Q: What does r²SCAN+D3(BJ) give for bismuth monoiodide in #194 (remark: doubtful)?
A: The average DOS within approximately ±0.2 eV of the Fermi level is 1.068 states/eV per atom.

Q: What does DFT (PBE) give for a sheet of InSbTe3 (remark: doubtful)?
A: The ionization potential is 4.94 eV.

Q: What does DFT (PBEsol) give for KCoO2 in #67 (-1% biaxial strain in the (110) plane)?
A: The volume per atom is 13.7 Å³/atom.
In experiments on unstrained KCoO2 (P4/nmm), the volume is 14.36 Å³/atom (diffraction).

Q: What does HSEsol give for Pb3ZrTi2O9 in #25 (+2% biaxial strain in the (001) plane)?
A: The calculated energy band gap is 3.31 eV.

Q: What does PBE+U give for Li6VCr2F18 in #164?
A: The largest on-site spin moment is 2.030 Bohr magnetons.

Q: What does DFT (PBEsol) give for L12 Ni3Pd?
A: The second-order elastic constant C44 is 133.3 GPa, the largest on-site spin moment is 0.745 Bohr magnetons, the Poisson's ratio (Hill) is 0.304, the longitudinal wave velocity of the polycrystalline aggregate is 5.873 km s⁻¹, the v_t (polycrystal) is 3.116 km s⁻¹ and the Debye temperature derived from elastic moduli is 458.8 K.

Q: What does PET-OMat-S (machine-learned potential) give for Hf4C3N in R-3m?
A: The volume per atom is 12.3 Å³/atom.

Q: What does DFT-LDA give for a sheet of CrCl3?
A: The enthalpy of formation is -1.34 eV per atom.

Q: What does PBE0@PBE give for zinc-blende AlP in F-43m (on the lattice of GaP)?
A: The calculated energy band gap is 2.98 eV.
In the lab, unstrained AlP (zincblende, F-43m) shows a band gap of 2.45 eV (298 K, indirect).

Q: What does DFT (PBEsol) give for CuInO3 in #160 (-1.6% uniaxial strain along [0001])?
A: The average DOS within approximately ±0.2 eV of the Fermi level is 0.352 states/eV per atom, the energy difference ΔE with respect to the unstrained lattice is 1.395 meV/atom and the uniaxial stress σ (positive in tension) is -2.632 GPa.

Task: estimate the DFT (PBEsol) result for TaSiC2 in #156 (remark: doubtful: it includes the strain energy of another functional's geometry).
Answer: enthalpy of formation 0.02 eV per atom

Task: estimate the SevenNet-l3i5 (machine-learned potential) result for Nb4MoN5 in #166 (at 5 GPa).
Answer: volume per atom 10.7 Å³/atom

Task: estimate the revPBE result for an isolated sheet of BiSb3S6 (remark: doubtful).
Answer: conduction band minimum below the vacuum level 3.65 eV

Task: estimate the MACE-MPA-0 (machine-learned potential) result for hexagonal Mg2Ni (+1.5% biaxial strain in the (10-10) plane).
Answer: volume per atom 17.6 Å³/atom
As measured, unstrained Mg2Ni (P6222) has a volume of 17.25 Å³/atom (diffraction).

Q: What does DFT (PBEsol) give for ZrNb3 in Cmmm?
A: The d_max from Zr to its first coordination shell is 3.441 Å.

Task: estimate the DFT (PBEsol) result for HfZr4C2P3 in #166.
Answer: average DOS within approximately ±0.2 eV of the Fermi level 0.350 states/eV per atom

Q: What does rSCAN give for an isolated sheet of HfSSe (+2.25% biaxial strain in its plane)?
A: The conduction-band effective mass is 0.47 m0.

Task: estimate the revPBE result for WMoN2 in #12 (+1% uniaxial strain along [010]) (remark: doubtful: the average over energy may be far from the value at the Fermi level itself, and can even change the other way).
Answer: average DOS within approximately ±0.4 eV of the Fermi level 0.461 states/eV per atom

Task: estimate the DFT (PBEsol) result for SZO in #221 (at 5 GPa).
Answer: Poisson's ratio (Hill) 0.268, longitudinal wave velocity of the polycrystalline aggregate 7.625 km s⁻¹, v_t (polycrystal) 4.292 km s⁻¹ and Debye temperature derived from elastic moduli 595.0 K
In the lab, SrZrO3 (Pnma) at ambient pressure shows a Poisson's ratio of 0.25.

Q: What does DFT (r2SCAN) give for NbZr2TiSi8 in #38?
A: The enthalpy of formation is -0.55 eV per atom.

Task: estimate the DFT (r2SCAN) result for Cr3CuN in #115 (on the lattice of Cr3AgN).
Answer: magnetic moment 0.00 μ_B/atom

Task: estimate the rVV10 result for GeSc4Te7 in #164.
Answer: ρ 5.231 g cm⁻³, average distance from each atom to its closest neighbor 2.921 Å, length of lattice vector a 4.188 Å, unit cell dimension c 23.94 Å and mean distance between the scandium site and the 6 closest atoms 2.976 Å

Task: estimate the PBE+U result for Sr2EuAu8Sn3 in Pnnm.
Answer: length of lattice vector a 9.757 Å, unit-cell parameter b 14.42 Å and unit cell dimension c 4.753 Å

Task: estimate the SevenNet-l3i5 (machine-learned potential) result for Ca2CdZnS4 in #123.
Answer: volume per atom 21.4 Å³/atom